Computed values

1. B2 MgAg [Pm-3m]: LAK DOS within ~0.2 eV of E<sub>F</sub> 0.278 states/eV per atom, Fermi-surface average of v<sub>F</sub> 13.21 10⁵ m/s
2. MgTiSe<sub>3</sub> [Cm]: MACE-MPA-0 (machine-learned potential) volume per atom 23.0 Å³/atom
3. Li2NbBiO6 [R3], -1% biaxial strain in the (0001) plane: PBEsol conduction-band effective mass 0.61 mₑ
4. NaO [P-62m], -2.4% biaxial strain in the (11-20) plane, other dimensions held: LDA theoretical minimum direct energy gap 2.525 eV
5. Cd<sub>2</sub>PI [R3m]: PBEsol volume per atom 30.7 Å³/atom
6. zinc-blende ZnS [F-43m]: r²SCAN volume per atom 19.6 Å³/atom [observed: volume = 20.51 Å³/atom (diffraction)]
7. VNbO4 [I41md]: PBE volume per atom 11.1 Å³/atom
8. ferroelectric LiTaO3 [R3c], +2.4% biaxial strain in the (0001) plane: GLLB-SC (remark: doubtful) reciprocal of the direction-averaged inverse hole effective mass 2.723 mₑ
9. W4S5Te3 [P3m1], +2% uniaxial strain along [1-100]: PBE+D3(BJ) total energy per atom referenced to zero strain 3.851 meV per atom, uniaxial stress (tension positive) 3.526 GPa
10. trigonal YLuAl2O6 (yttrium lutetium aluminum oxide) [P-3m1], -3.6% isotropic strain within the (0001) plane: HSE06@PBE theoretical minimum direct energy gap 6.286 eV
11. AuIn<sub>2</sub> [R3m]: PW91 DOS within ~0.2 eV of E<sub>F</sub> 0.441 states/eV per atom, Fermi-surface average of v<sub>F</sub> 10.57 10⁵ m/s
12. Ir<sub>2</sub>GaSb [P-6m2]: PET-OMAD-S (machine-learned potential) formation energy per atom -0.20 eV/atom
13. Ga<sub>2</sub>Al<sub>3</sub>NAs<sub>4</sub> [I-4m2]: GFN1-xTB (tight binding) volume per atom 19.9 Å³/atom
14. hexagonal LaCl<sub>3</sub>: GW (G0W0 from PBE) theoretical E<sub>g</sub> 7.25 eV [observed: band gap = 7.0 eV]
15. TaAgCo<sub>2</sub> [P4/mmm]: PBE volume per atom 13.7 Å³/atom
16. CuSiSb<sub>2</sub> [P4/mmm], at 2 gigapascals: rSCAN DOS within ~0.2 eV of E<sub>F</sub> 0.470 states/eV per atom
17. HfZr<sub>2</sub>O<sub>6</sub> [P-3m1]: PBEsol reciprocal of the direction-averaged inverse hole effective mass 0.704 mₑ
18. TiNbAl<sub>2</sub> [P3m1]: PET-MAD-S 1.6 (machine-learned potential) lowest zone-centre optic mode frequency (negative when imaginary) -37.33 cm-1
19. Pb<sub>2</sub>SSe, nanosheet, uniaxial strain ε<sub>yy</sub> = -1%, y in-plane and ⊥ shortest lattice vector: PBEsol (remark: doubtful) CBM depth below vacuum 3.12 eV
20. Ru<sub>3</sub>Co [Immm]: PBE (remark: doubtful: it includes the strain energy of another functional's geometry) formation energy per atom 0.38 eV/atom
21. CuAl2CGe [P3m1]: r²SCAN (remark: doubtful: it includes the strain energy of another functional's geometry) formation energy per atom 0.26 eV/atom
22. GeTi<sub>3</sub>Se<sub>8</sub> [P-4m2], at 1 gigapascals: PBEsol DOS within ~0.4 eV of E<sub>F</sub> 0.424 states/eV per atom
23. Ba<sub>2</sub>TiRuO<sub>6</sub> [P4/mmm]: WC magnetization M 0.00 Bohr magnetons per atom
24. CoAg [P-6m2], ↑↓↑↓ spin stacking of (10-10) planes: PBEsol DOS within ~0.4 eV of E<sub>F</sub> 1.504 states/eV per atom, largest local magnetic moment (spin contribution) 1.546 Bohr magnetons, energy difference ΔE relative to the calculation started from ferromagnetic (FM) order 167.4 meV per Co atom